Computed values

RhZr2 (I4/mcm); r2SCAN meta-GGA; ΔH_f -0.6 eV per atom
hexagonal VCsI3 (P63/mmc); r2SCAN meta-GGA (remark: not the ground state); ΔH_f -1.4 eV per atom
Cu3TaSe2Te2 (Cmm2); DFT (PBEsol); ΔH_f -0.3 eV per atom
Ag2BiSbSe4 (P2/m); DFT (PBEsol); ΔH_f -0.2 eV per atom
rhombohedral Ta2CSe2 (R-3m); DFT-LDA; ΔH_f -0.9 eV per atom
CdIn4As4S (R3m); PET-OMAD-S (machine-learned potential); ΔH_f -0.3 eV per atom
tetragonal CuLi4KO2Se (P4/mmm); r2SCAN meta-GGA; ΔH_f -1.4 eV per atom
fergusonite TaYO4 (C2/c); r2SCAN meta-GGA; ΔH_f -3.6 eV per atom; vs experiment: formation enthalpy = -2067 kJ/mol (powder, 298 K, oxide melt solution calorimetry)
Na2PH (I4mm); r2SCAN meta-GGA; ΔH_f -0.4 eV per atom
tetragonal NbCs2OF5 (I4mm); optB88-vdW (remark: doubtful: it includes the strain energy of another functional's geometry); ΔH_f -3.2 eV per atom
tetragonal Co2RbP2 (I4/mmm); SevenNet-0 (machine-learned potential); ΔH_f -0.6 eV per atom
tetragonal AlFe2MoN (P4/mmm); DFT (PBEsol); ΔH_f -0.3 eV per atom
trigonal InTl7S4 (P3m1); MS2 (remark: doubtful: it includes the strain energy of another functional's geometry); ΔH_f -0.3 eV per atom
orthorhombic WNb2Ta3 (Cmmm); r²SCAN-L; ΔH_f 0.0 eV per atom
tetragonal PdMoTiHf (P4mm); PET-OMat-S (machine-learned potential); ΔH_f -0.4 eV per atom
monoclinic GaIn3P2As2 (Cm); DFT (PBEsol); ΔH_f -0.2 eV per atom
trigonal Hf2S2SeTe (P3m1); vdW-DF3-opt1; ΔH_f -1.4 eV per atom
hexagonal GaZr6Si (P-6m2); r2SCAN meta-GGA; ΔH_f -0.4 eV per atom
tetragonal Au2Mo3 (I4/mmm); HSE06 hybrid DFT; ΔH_f 0.2 eV per atom
NaMg2InS4 (I-42m); PET-OMAD-S (machine-learned potential); ΔH_f -1.1 eV per atom
orthorhombic MoW2TiS2Se6 (Pmm2); revTPSS (remark: doubtful: it includes the strain energy of another functional's geometry); ΔH_f -0.7 eV per atom
cubic NbInO4 (F-43m); HSE06 hybrid DFT; ΔH_f -2.2 eV per atom
tetragonal GaCsTe2 (P42/m); vdW-DF3-opt2; ΔH_f -0.6 eV per atom
trigonal Mg2HgS2Te (P3m1); PET-MAD-S 1.6 (machine-learned potential); ΔH_f -1.0 eV per atom